Simulation summary

| Formula | Space group | System | measured | Method | Magnetic moment per atom [μB per atom] |
|---|---|---|---|---|---|
| MgCuZn4O6 | P3m1, no. 156 | under an applied pressure of 8 GPa | - | DFT-PBE | 0.03 |
| praseodymium oxysulfide (Pr2O2S) | P-3m1, no. 164 | - | - | DFT-PBEsol | 0.80 |
| Cs2CdNiF6 | P4/mmm | - | - | DFT (r2SCAN) | 0.00 |
| Heusler MnFe2Al | Fm-3m, no. 225 | lattice parameters set to MnFe2Si values | unstrained MnFe2Al (Fm-3m): saturation moment per atom = 0.295 μB (spontaneous magnetisation) | DFT (LDA) | 0.50 |
| EuZnS2 | R-3m, no. 166 | - | - | DFT-PBE | 1.75 |
| cobalt(II) bromide (CoBr2) | - | isolated sheet, isotropic in-plane strain of +3% | - | MS2 | 1.00 |
| PdNi | R-3m | - | - | DFT (LDA) | 0.51 |
| FeMnSSe | R3m | +2.4% biaxial strain in the (10-10) plane | - | DFT-PBEsol | 1.25 |
| Ge2VPS5 | P3m1 | - | - | DFT (LDA) | 0.20 |
| MoV3O8 | C2/m, no. 12 | +0.75% equibiaxial strain in (001) | - | DFT-PBEsol | 0.33 |
| FeBiSbTe4 | - | isolated sheet | - | HSEsol | 0.57 |
| PtFe | R-3m, no. 166 | - | PtFe (P4/mmm): saturation moment per atom = 1.7 μB (magnetization) | DFT-PBE | 1.58 |
| Fe4GeSi3 | R3, no. 146 | +3% (0001) biaxial strain, out-of-plane dimension fixed | - | DFT-PBE | 0.50 |
| Sr2Mn2O5 | P4/mmm | spins ferromagnetic | - | LAK | 0.77 |
| Mn3Co3GaSi | P4mm, no. 99 | - | - | DFT-PBEsol | 1.04 |
| K2BaCo2F8 | R-3m, no. 166 | - | - | DFT (r2SCAN) | 0.46 |
| L10 MnGa | - | - | - | DFT-PBE | 1.24 |
| MnIrPt4Al2 | R-3m, no. 166 | - | - | DFT (r2SCAN) | 0.54 |
| L21 Co2FeAl | - | - | saturation moment per atom = 1.3 μB (Heusler) | DFT (r2SCAN) | 1.25 |
| Li3Fe4CdO8 | C2/m, no. 12 | - | - | PBE+U | 0.56 |
| MgMn2V2O8 | Amm2, no. 38 | - | - | PBE+U | 0.00 |
| SrMn4O8 | R-3m, no. 166 | - | - | DFT (r2SCAN) | 1.08 |
| PdPtNi2 | R-3m, no. 166 | - | - | r²SCAN+rVV10 | 0.57 |
| half-Heusler NiTiSb | - | lattice parameters set to NiMnSb values | - | DFT-PBEsol | 0.00 |